Calculated properties

[LDA] ZrS2O8 (space group C2/m, monoclinic) (remark: doubtful: it relaxed to a cell whose proportions differ from the given one's by over 8%): calculated energy band gap = 3.21 eV
[HSE06+D3(BJ)] C4H3Cl2NS (space group P21/c), at 3 GPa: calculated energy band gap = 3.90 eV
[HSE06+D3] C22Cl14 (space group C2/m, monoclinic) (remark: doubtful: it relaxed to a cell whose proportions differ from the given one's by over 8%): calculated energy band gap = 2.59 eV
[rev-vdW-DF2] PbZnSe2 (space group Pmmn, orthorhombic): calculated energy band gap = 0.00 eV
[BLYP] BaLaTi2O6 (space group P4/mmm), at 5 GPa: calculated energy band gap = 0.00 eV
[r²SCAN] HfNiGe2 (space group Pmn21, orthorhombic), +3% equibiaxial strain in (100), other strain components zero: calculated energy band gap = 0.00 eV
[HSE06+D3(BJ)] C18H8N4Te2 (space group C2/m, monoclinic), biaxial ε∥ = -1%, (001) plane: calculated energy band gap = 0.00 eV
[mTASK] NbFeIr2 (space group P4/mmm, tetragonal): calculated energy band gap = 0.00 eV
[r²SCAN] BaPb2Hf3O9 (space group Cmmm): calculated energy band gap = 3.66 eV
[HSE06] AgAlS2 (space group P3m1), +0.5% uniaxial strain along [11-20]: calculated energy band gap = 2.86 eV; vs measured: unstrained AgAlS2 (I-42d): band gap 3.13 eV (single crystal, room-temperature gap)
[HSE06] K2VCl3F (space group Immm), spins alternating (110) planes: calculated energy band gap = 3.95 eV
[revTPSS] TiTa2Ge6 (space group C222, orthorhombic), +2.4% strain applied along the [001] axis: calculated energy band gap = 0.00 eV